DFT results

PBE predicts that triclinic Fe2B2O5 (space group P-1) has a volume of 9.9 Å3/atom.
When CsMnBr3 (P63/mmc) is measured, the volume is 32.76 Å³/atom (diffraction). r²SCAN+U+rVV10 predicts that CsMnBr3 (space group Pm-3m) has a volume of 31.1 Å3/atom.
r²SCAN+D4 gives triclinic P3O2F11 (space group P1) (ISPIN = 1) a D_calc of 2.34 g/cm3.
r2SCAN gives trigonal Fe3CoSi2 (space group P-3m1) a formation energy from the elements of -0.27 eV per atom.
In the lab, KAg2PS4 (I-42m) shows a volume of 22.56 Å³/atom (diffraction). r2SCAN gives tetragonal KAg2PS4 (space group I-42m) a volume of 22.7 Å3/atom.
r²SCAN+U predicts that RhMoF6 (space group R-3) has a volume of 12.8 Å3/atom.
r2SCAN predicts that monoclinic Rb2TaSbO6 (space group C2/m) has a theoretical band gap of 4.00 eV.
r2SCAN gives trigonal SrEu(CO3)2 (space group P3m1) (remark: the magnetic order is undecided) a max. atomic moment of 6.79 Bohr magnetons, a saturation magnetization of 0.63 T and an E(lowest non-FM order) − E(FM) of 0.0 meV per magnetic atom.
r2SCAN gives trigonal Na2BaW2O8 (space group P-3) a formation energy from the elements of -2.50 eV per atom.
r²SCAN+rVV10 gives tetragonal RaS·2H2O (space group P4mm) a theoretical band gap of 4.00 eV.
r2SCAN predicts that orthorhombic Y3AsTe2Cl2 (space group Cmmm) has a formation energy from the elements of -2.00 eV per atom.
r²SCAN+U+rVV10 gives monoclinic Rb3Mn2F9 (space group Cm) a volume of 16.1 Å3/atom.